Computed values

compound & symmetry & functional & calculated SOC-corrected minimum direct gap [eV] & lab value \\
\hline
Br8Cs2Th & C2/m, no. 12 & r2SCAN+rVV10 & 2.42 & - \\
Au2BrClRb4 & P2/m, no. 10 & r2SCAN+rVV10 & 3.05 & - \\
Ba2O6SrTe & R-3, no. 148 & r²SCAN & 4.39 & - \\
lithiotantite (LiO8Ta3) & - & r²SCAN & 4.20 & - \\
HfZrSe4 & C2/m & r2SCAN+rVV10 & 0.57 & - \\
BiNbO4 & Cmc2_1, no. 36 & r²SCAN & 3.13 & BiNbO4 (P-1): optical gap 3.36 eV (at an unstated temperature, by diffuse reflectance, on a polycrystal) \\
CsGeHgSe3 & C2/m, no. 12 & r2SCAN+rVV10 & 1.76 & - \\
CuInTe2 & I-42d, no. 122 & r2SCAN+rVV10 & 0.28 & band gap 0.95 eV (chalcopyrite, 298 K) \\
S3SeSn2 & Pm, no. 6 & r2SCAN+rVV10 & 1.44 & - \\
alpha-Mg3Sb2 & - & r2SCAN+rVV10 & 1.68 & - \\
F9SbSn3 & Pbcm, no. 57 & r²SCAN & 3.88 & - \\
HfZrO4 & P-1 & r²SCAN & 4.37 & - \\
ClSeSrTl & R3m, no. 160 & r2SCAN+rVV10 & 2.66 & - \\
β-B4O7Sn & - & r²SCAN & 4.66 & - \\
MoTeS & P63mc & r2SCAN+rVV10 & 1.38 & - \\
O4Pb3 & P4_2/mbc, no. 135 & r²SCAN & 1.54 & - \\
Bi12O20Sn & I23, no. 197 & r²SCAN & 2.80 & - \\
O6PbSbV & P312, no. 149 & r²SCAN & 0.74 & - \\
F12Sb2Sr & C2, no. 5 & r2SCAN+rVV10 & 5.87 & - \\
BaS3Te & Pnma, no. 62 & r2SCAN+rVV10 & 2.30 & - \\
chalcopyrite N2SnZn & - & r²SCAN & 0.38 & - \\
SSe3W2 & P-6m2, no. 187 & r2SCAN+rVV10 & 0.58 & - \\
Br2ClInPb & Cmcm, no. 63 & r2SCAN+rVV10 & 1.91 & - \\
CdCs2Se8Sn3 & P2_12_12_1, no. 19 & r2SCAN+rVV10 & 1.45 & band gap 2.16 eV (orthorhombic) \\
BiO2 & C2/c & r²SCAN & 1.75 & optical gap 2.0 eV (monoclinic, powder, UV-Vis diffuse reflectance) \\
Pb2CuO(PO4)(SO4) & P21/m & r²SCAN & 1.02 & - \\
TaHSe2 & R3m & r2SCAN+rVV10 & 2.21 & - \\
O4SbTiTl & P2_1/m, no. 11 & r2SCAN+rVV10 & 3.42 & - \\
Ga2HgSe2 & R-3m, no. 166 & r2SCAN+rVV10 & 1.45 & - \\
SSn & Cmc2_1, no. 36 & r2SCAN+rVV10 & 1.31 & SSn (orthorhombic, Pnma): smallest direct gap 1.3 eV (bulk) \\
FGaTe & Pnnm, no. 58 & r2SCAN+rVV10 & 2.30 & - \\
LiScSrTe3 & P2_1/m, no. 11 & r2SCAN+rVV10 & 0.70 & - \\